DFT results

| Compound | Symmetry | Case | Functional | Remark | Volume per atom [A^3/atom] | expt. |
|---|---|---|---|---|---|---|
| YSc3Al2N6 | Cm | - | PBE | - | 11.5 | - |
| t-HfO$_2$ | - | - | PBE | - | 11.3 | HfO2 (P21/c): volume 11.53 Å³/atom (diffraction) |
| TaNbS$_5$ | P1, no. 1 | - | r²SCAN+D3(BJ)-ATM | - | 22.8 | - |
| Zn$_2$SSe | P3m1, no. 156 | - | LDA | - | 20.5 | - |
| YAl$_3$N$_4$ | Pm$\bar{3}$m, no. 221 | - | PBEsol | - | 10.3 | - |
| InAuO | Cmme, no. 67 | at a pressure of 1.5 GPa | PBE | - | 20.8 | - |
| AgCuAl$_2$ | P2/m, no. 10 | under biaxial strain of +2.4% in the (001) plane | EAM (force field) | doubtful: it relaxed to a cell whose proportions differ from the given one's by over 8% | 16.0 | - |
| LaMnO$_3$ | Pm$\bar{3}$m, no. 221 | - | PBE | - | 11.9 | LaMnO3 (Pnma): volume 12.14 Å³/atom (diffraction) |
| bcc Mo | - | - | PBEsol | - | 15.3 | volume 15.59 Å³/atom (diffraction) |
| IrNi$_3$Si$_2$ | P$\bar{3}$m1, no. 164 | - | PET-OMat-S (machine-learned potential) | - | 11.6 | - |
| LaCuS2 | P21/c | at 4 GPa | PET-OMat-S+D3(BJ) (machine-learned potential) | - | 18.9 | LaCuS2 (P21/c) at ambient pressure: volume 20.70 Å³/atom (diffraction) |
| KNaTiO$_3$ | C2/c, no. 15 | [010] axis strained uniaxially by -3% | PET-OMAD-S (machine-learned potential) | - | 14.0 | - |
| TiTaNbRu$_3$ | Amm2, no. 38 | under biaxial strain of -3.6% in the (010) plane | PET-OMAD-S (machine-learned potential) | - | 14.5 | - |
| InGa$_3$Te$_2$Se$_2$ | P3m1, no. 156 | [0001] axis strained uniaxially by +2% | LDA | - | 27.9 | - |
| ScAl5N6 | C2/m | -1% uniaxial strain along [010] | PBEsol | - | 8.8 | - |
| rutile (TiO$_2$) | - | under biaxial strain of +1.5% in the (110) plane | vdW-DF2 | - | 11.4 | unstrained TiO2 (P42/mnm): volume 10.41 Å³/atom (diffraction) |